DFT results

Am₄AsP₃ (Pm3̄m, no. 221) / HSE12s / largest spin moment on one atom 6.068 μB
MgRuO₄ (I4₁/amd, no. 141) / SCAN / largest spin moment on one atom 0.000 μB
O (P41212), at 6 GPa / rVV10+SOC / largest spin moment on one atom 0.795 μB / largest orbital moment on one atom, in size 0.001 μB
NpBr3 (P63/m), +1.6% biaxial strain in the (0001) plane / HSE03 / largest spin moment on one atom 3.969 μB / energy relative to the unstrained cell 1.290 meV/atom / mean in-plane stress, positive in tension 0.418 GPa
ErAlB₂O₆ (R3̄, no. 148) / r2SCANh / largest spin moment on one atom 2.931 μB
SrCuO2 (Cmcm), +1% uniaxial strain along [010] / HISS / largest spin moment on one atom 0.768 μB / energy relative to the unstrained cell 0.602 meV/atom / uniaxial stress, positive in tension 1.398 GPa
Sr2Cr3As2O2 (I4/mmm), spins ferromagnetic / DFT-PBEsol (remark: doubtful: differences from other cells or methods may come from unequal k-meshes, smearings or other settings) / largest spin moment on one atom 2.574 μB; vs measured: Sr2Cr3As2O2 (I4/mmm): ordered moment 3.1 μB (for Cr, 4 K, neutron powder diffraction)
PbFCl-type gadolinium oxychloride, uniaxial [001] strain of +3% / optB86b-vdW+U+SOC / largest spin moment on one atom 6.803 μB / largest orbital moment on one atom, in size 0.009 μB
MgVO2 (C2/m) / MS-PBEl / largest spin moment on one atom 2.493 μB
Mo3VS8 (P-6m2), at 1.5 GPa / HSE06+D3(BJ) / largest spin moment on one atom 1.094 μB
InMnGaCl₆ (P312, no. 149) / DFT-HSE06 / largest spin moment on one atom 4.547 μB
manganese selenate (MnSeO₄) (Cmcm, no. 63), (001) biaxial strain, ε = -0.75% / DFT-PBEsol / largest spin moment on one atom 4.428 μB / energy relative to the unstrained cell 0.715 meV/atom / mean in-plane stress, positive in tension -0.963 GPa; vs measured: unstrained MnSeO4 (α, NiSO4 type, Cmcm): ordered moment 4.76 μB (for Mn, 5 K, neutron diffraction)
HgMn3S2Te2 (R3m) / DFT-HSE06 / largest spin moment on one atom 4.540 μB
thallium cobalt trichloride (TlCoCl₃) (P6₃/mmc, no. 194), parallel spin configuration / PBEsol+SOC / largest spin moment on one atom 2.392 μB / largest orbital moment on one atom, in size 0.219 μB
Fe3As2O8 (P-1) / HISS / largest spin moment on one atom 3.558 μB
Cr2TiTaN4 (Cm) / vdW-DF-cx (remark: doubtful: the cells may differ in a second way, such as a distortion that only some of them made, so their differences needn't come from the stated change) / largest spin moment on one atom 2.174 μB